Calculated properties

Compound	Space group	Case	Theory	Calculated band-gap energy [eV]	expt.
Al6BAs7	R3m, rhombohedral	+0.75% isotropic strain within the (0001) plane	DFT-PBEsol	0.29	-
LuVNO	P4/mmm	-	DFT-HSE06	1.98	-
AuSnSb	C2, monoclinic	-	DFT-HSE06	0.00	-
Ca2Al3Ga5	Amm2, orthorhombic	(010) biaxial strain, ε∥ = +3%, ε⊥ = 0	DFT-PBEsol	0.00	-
PbSn2ZnTe4	P4mm, tetragonal	-	DFT-HSE06	0.00	-
Sr2YInTe4	P2/m, monoclinic	-	DFT-HSE06	0.34	-
Mo3S4Se2	Cm	-	r²SCAN+D3(BJ)	0.97	-
KAg3HgC6N6	P312, trigonal	-	DFT-HSE06	3.85	-
beta-NaN3	-	-	GW (G0W0@HSE06)	7.85	-
C8H8N4O2	P2_1/c, monoclinic	external pressure of 2 GPa	rVV10	4.10	-
ZrHfN2	P3m1, trigonal	constrained to the ZrTiN2 lattice	DFT-PBEsol	0.00	-
MgHfNi4	F-43m	-2.4% biaxial strain in the (001) plane	DFT-HSE06	0.00	-
rutile SnO2	P4_2/mnm, tetragonal	-	GW (G0W0@HSE06)	3.55	band gap 3.5 eV (rutile)
PbCd4Se5	Imm2, orthorhombic	-	DFT-HSE06	1.92	-
GaBAs2	R3m, rhombohedral	-	DFT-HSE06	0.93	-
CsScH2P2O8	P2_1/c, monoclinic	uniaxially strained by +4.5% along [100]	DFT-HSE06	6.85	-
C2N4O4S3	C2/c	at 1.5 GPa	SCAN+rVV10	1.89	-
Mg2Ge5ZnO8	P4mm, tetragonal	-	B3LYP	1.73	-
Cl	Cmce	at 1.5 GPa	QSGW	6.73	-
BaGe6	Cmcm, orthorhombic	-	HSEsol	0.00	-
SrYCuS2Se	Cmcm, orthorhombic	-	SCAN0	3.03	-
Au7In2Ga2	C2/m, monoclinic	external pressure of 15 GPa	DFT-HSE06	0.00	-
Zn4NiAuGa2	P4/mmm, tetragonal	-	DFT (LDA)	0.00	-
4H-GaSe	-	[11-20]–[0001] shear strain: +2.4%	r²SCAN+D3(BJ)	1.42	GaSe (P63mc): band gap 3.5 eV (film, 1 layer, 77 K, scanning tunnelling spectroscopy)
Ta3Ni4	I4/mmm, tetragonal	-	DFT-HSE06	0.00	-
SiBi4Se7	P-3m1, trigonal	-	DFT-HSE06	0.79	-
C6H9BF3NO	P2_1/c, monoclinic	-	rVV10	3.76	-
SrSiNbVO8	P3, trigonal	-	DFT-HSE06	4.54	-
Ag2Ga2SSe3	P1, triclinic	ordered, space group P1, 58% unlike pairs	DFT-HSE06	0.46	-
HfPt8	I4/mmm	-	DFT-PBEsol	0.00	-
BiNiO3	R-3c	-	SCAN	0.00	BiNiO3 (triclinic distorted perovskite, P-1): band gap 1.1 eV (powder, soft X-ray emission and absorption)
Y3ScO6	R-3, rhombohedral	+2.25% isotropic strain within the (10-10) plane	DFT-HSE06	5.96	-